{"formula": "CaAg2GeSi", "sg": "I4mm", "xc": "PBEsol", "electronic density of states near the Fermi level (within about 0.2 eV) [states/eV per atom]": 0.277, "GH [GPa]": 38.42, "VRH Young's modulus [GPa]": 99.96, "elastic constant C11 [GPa]": 135.3, "elastic constant C12 [GPa]": 38.77, "elastic constant C13 [GPa]": 65.89}
{"formula": "AgPtCa6", "sg": "Amm2, No. 38", "xc": "r2SCAN", "a-axis lattice constant [angstrom]": 9.562, "lattice parameter b [angstrom]": 4.168, "lattice parameter c [angstrom]": 13.02, "mass per unit volume [g/cm^3]": 3.478, "mean nearest-neighbor separation [angstrom]": 3.056, "smallest first-neighbour distance of silver [angstrom]": 3.127}
{"formula": "palladium diantimonide", "sg": "Fm-3m, No. 225", "xc": "HSEsol", "theoretical band gap Eg [eV]": 0.00, "experimental value": "PdSb2 (Pa-3): band gap 0 eV (a metal, no gap)"}
{"formula": "Mg2Pd2Al", "sg": "Immm", "case": "+0.5% uniaxial strain along [001]", "xc": "HSE06", "electronic density of states near the Fermi level (within about 0.2 eV) [states/eV per atom]": 0.333, "energy relative to the unstrained structure [meV atom⁻¹]": -0.012, "σ (uniaxial, tension positive) [GPa]": 0.285}
{"formula": "In2Pt2Sr", "sg": "I4/mmm, No. 139", "xc": "r2SCAN", "mass per unit volume [g/cm^3]": 10.16, "mean nearest-neighbor separation [angstrom]": 2.831, "a-axis lattice constant [angstrom]": 4.445, "lattice parameter c [angstrom]": 11.70, "mean distance between the platinum site and the 5 closest atoms [angstrom]": 2.721}
{"formula": "HfTi2Cu2NiAl3", "sg": "Amm2", "xc": "r2SCAN", "electrical resistivity at 300 K [μΩ·cm]": 46.8}
{"formula": "BaPt2Zn2", "sg": "I4/mmm", "case": "+2.25% shear strain between [100] and [001]", "xc": "r2SCAN", "theoretical band gap Eg [eV]": 0.00}
{"formula": "Zn3MgCd2Te6", "sg": "P1, No. 1", "xc": "PBEsol", "formation enthalpy [eV per atom]": -0.46}
{"formula": "TiZrHfN3", "sg": "P6_3mc, No. 186", "xc": "PET-OMat-S (machine-learned potential)", "bulk modulus B [GPa]": 235}
{"formula": "Cu2NaPSe3S", "sg": "Cm, No. 8", "xc": "PET-OMAD-S (machine-learned potential)", "average volume per atom [Å^3/atom]": 20.9}
{"formula": "NiAs-type SnPt", "xc": "CHGNet 0.3.0 (machine-learned potential)", "remark": "doubtful: it relaxed to a cell whose proportions differ from the given one's by over 8%", "average volume per atom [Å^3/atom]": 20.7, "experimental value": "volume 19.78 Å³/atom (diffraction)"}
{"formula": "ZrRu2Sb", "sg": "P4/mmm", "xc": "PET-MAD-S 1.6 (machine-learned potential)", "formation enthalpy [eV per atom]": -0.46}